Simulation summary

At the GGA-PBEsol level, MnRu4Ir (space group #6) shows a density of 13.73 g/cm³, a mean distance to the nearest neighbour of 2.607 Å, a lattice constant a of 4.589 Å, a lattice constant b of 2.655 Å, a lattice constant c of 6.468 Å and a β of the conventional cell of 90.03 °.

According to vdW-DF2, LaY3Co2In2 (space group #8) has a calculated band gap of 0.0 eV.

According to vdW-DF-cx, Ca on the Sc site (site 2 of 2) in ScInN2 (space group #156) (substitution level 1/8) has a net spin moment of the cell of 0.978 μB and a largest spin moment on one atom of 0.174 μB.

At the r²SCAN level, InAl5Sb5As (space group #6) shows an energy of mixing from InAl5Sb6 and InAl5As6 in the Pm structure of 11.80 meV/atom.

At the HSE level, GaAl4As2Sb3(010) (space group #8) (8.4 Å thick film) shows an electron affinity of 3.9 eV.

At the GGA-PBEsol level, Zr2Ti3Ge4(010) (space group #14) (10.3 Å thick film) shows a work function of 3.4 eV.

According to TASK, MgLaAu2Zn2 (space group #164) has a calculated band gap of 0.0 eV.

According to r²SCAN, Ni on the Rh site in CsCl-type RhIn (space group #221) (25% Ni substitution) has a density of states within about 0.4 eV of the Fermi level of 0.544 states/eV per atom.

At the PBEsol+DMFT level, NbNi2Al(110) (space group #123) (13.7 Å thick film) shows a calculated band gap of 0.0 eV. When bulk NbNi2Al (Fm-3m) is measured, the band gap is 0 eV (a metal, no gap).

At the HSE level, neutral interstitial B in LaAg5 (space group #216) (La-rich environment, 24 atoms per supercell) (remark: doubtful: it includes the strain energy of another functional's geometry) shows a defect formation energy of 2.4 eV.

At the HISS+SOC level, Mg2Pb3S3Se2(11-20) (space group #160) (4.0 Å thick film) shows an electron affinity of 3.0 eV.

At the HSE12s level, Mg3Rh2Zn4(100) (space group #12) (4.2 Å thick film) (remark: doubtful: it includes the strain energy of another functional's geometry) shows a surface energy of 1.4 J/m².